Computed values

Sb$_{2}$AsPO$_{10}$ (space group C2) by PW91 → calculated band gap 2.18 eV
rock-salt AlSb by LDA → atomic volume 22.8 Å3/atom [experiment: AlSb (F-43m): volume = 28.86 Å³/atom (diffraction)]
TiTa$_{5}$Al$_{2}$C$_{4}$ (space group P3m1), -0.8% uniaxial strain parallel to [11-20] by PBE → electronic density of states near the Fermi level (within about 0.4 eV) 0.275 states/eV per atom
Li$_{2}$SrHfGe$_{2}$ (space group P-62m), -2.4% uniaxial strain parallel to [11-20] by PET-MAD-S 1.6+D3(BJ) (machine-learned potential) → atomic volume 19.5 Å3/atom
B2 AuZn (space group Pm-3m) by PBE → electronic density of states near the Fermi level (within about 0.2 eV) 0.245 states/eV per atom, Fermi velocity averaged over the Fermi surface 14.53 10⁵ m/s
ordered Sn$_{1.5}$Ge$_{0.5}$SiN$_{4}$ (space group Pm) by PBE (remark: doubtful) → m$_{h}$* (harmonic average over directions) 8.968 m0
ordered Si$_{0.5}$Ge$_{0.5}$ (space group R-3m), (0001) biaxial strain, ε = +0.5% by PBEsol → energy relative to the unstrained structure 0.654 meV atom⁻¹, average in-plane stress (tensile positive) 0.956 GPa
CaPbHf2O6 (space group P4/mmm) by PBEsol (remark: doubtful) → m$_{e}$* 0.47 m0
MnAu (space group Pm-3m), on the lattice of MnHg by LDA → net magnetization 0.00 μB/atom
LaPdSn (space group F-43m) by MACE-MPA-0 (machine-learned potential) (remark: without LO-TO splitting) → highest Γ-point phonon frequency 111 1/cm
SiO2 (space group Pna21), +2.4% uniaxial strain along [001] by HSE06 → calculated smallest direct gap 7.401 eV [experiment: unstrained SiO2 (P42/mnm): optical gap = 8.75 eV (single crystal, 290 K, optical absorption threshold)]
Nb$_{3}$AsP$_{2}$ (space group Cm) by PBEsol → electronic density of states near the Fermi level (within about 0.4 eV) 0.276 states/eV per atom
CrNbSe$_{4}$ (space group Cmmm) by PBEsol → formation enthalpy -0.49 eV per atom
Ga3Al3As3Bi2Sb (space group Cm) by PBE → a 7.395 Å, lattice parameter b 12.81 Å, unit-cell parameter c 7.436 Å, crystal density 5.270 g/cm³, mean NN distance 2.560 Å, β (conventional cell) 109.4 °
MnI$_{2}$ (space group C2/m), +3.6% uniaxial strain parallel to [010] by PBEsol → net magnetization 0.00 μB/atom
Ti3Mo5N8 (space group Pmm2), +3% uniaxial strain along [001] by PET-MAD-S 1.6 (machine-learned potential) → energy relative to the unstrained structure 9.141 meV atom⁻¹, longitudinal stress in uniaxial tension (+) or compression (−) 9.957 GPa